DFT results

* Na3LiBr4 (P-43m, cubic): PW91 cell volume per atom 33.8 Å³ per atom
* orthorhombic tridymite (SiO2) (C2221, orthorhombic), ε_biax = +1% in the (100) plane: non-SCC DFTB (tight binding) cell volume per atom 14.3 Å³ per atom [lab value: unstrained SiO2 (C2221): volume = 15.08 Å³/atom (diffraction)]
* Ir3CuAl12 (Pmm2), at 10 GPa: r2SCAN cell volume per atom 14.3 Å³ per atom
* MgO (P4/mmm): LDA cell volume per atom 15.4 Å³ per atom [lab value: MgO (Fm-3m): volume = 9.33 Å³/atom (298 K, diffraction)]